Simulation summary

wurtzite aluminum phosphide, -2% strain applied along the [1-100] axis by GW (G₀W₀@PBE) => calculated direct band gap 3.333 eV [measured: unstrained AlP (zincblende, F-43m): smallest direct gap 3.62 eV (298 K)]
monoclinic CuLiO2 (space group C2/m, No. 12), under 2.5 GPa pressure by GW (G₀W₀@LDA) => calculated direct band gap 2.015 eV
HgCd4Te5 (space group I-4), on the lattice of HgZn4Te5 by HSE06@PBE => calculated direct band gap 1.608 eV [measured: unstrained HgCd4Te5 (alloy, F-43m): band gap 1.05 eV (300 K, optical transmission)]
MoSeTe (space group P-6m2) by PBE0@PBE => calculated direct band gap 1.816 eV
rhombohedral ordered Sn0.25Si0.75O2 (space group R3m, No. 160) by GLLB-SC => calculated direct band gap 6.715 eV
trigonal sulfur (space group P3_121, No. 152) by HSE06 => calculated direct band gap 3.600 eV
CsCl-type rubidium iodide (space group Pm-3m, No. 221) by r²SCANh => calculated direct band gap 5.123 eV [measured: RbI (Fm-3m): band gap 6.37 eV]
zincblende boron phosphide, (001) in-plane biaxial strain of +0.75% by PBE => calculated direct band gap 3.269 eV [measured: BP (F-43m): smallest direct gap 4.25 eV (film, photo- and electroreflectance)]
Y2TaNbO8 (space group P-4m2), -1.5% biaxial strain in the (100) plane by PBE => calculated direct band gap 2.442 eV
monoclinic Sn2HfS3Se3 (space group Cm, No. 8) by HSE06 => calculated direct band gap 1.571 eV
cubic PbHfSrBaO6 (space group F-43m, No. 216) by r2SCAN => calculated direct band gap 3.002 eV
rhombohedral Sn2ZnMgO6 (space group R3, No. 146), (0001) in-plane biaxial strain of +2.4% by HSE06@PBE => calculated direct band gap 3.561 eV
RuS2 (space group Pnnm) by GW (G₀W₀@PBE) => calculated direct band gap 1.562 eV [measured: RuS2 (Pa-3): smallest direct gap 1.85 eV]
germanium selenide, 2D sheet by PBEsol => calculated direct band gap 0.866 eV
Ga8Se5S3 (space group Cm), -2.4% biaxial strain in the (100) plane by LDA => calculated direct band gap 1.471 eV
rock-salt BaS (space group Fm-3m), -1% uniaxial strain along [001] by GW (G₀W₀@PBE) => calculated direct band gap 3.479 eV [measured: unstrained BaS (NaCl type, Fm-3m): smallest direct gap 3.94 eV (single crystal, 2 K, direct gap at X point)]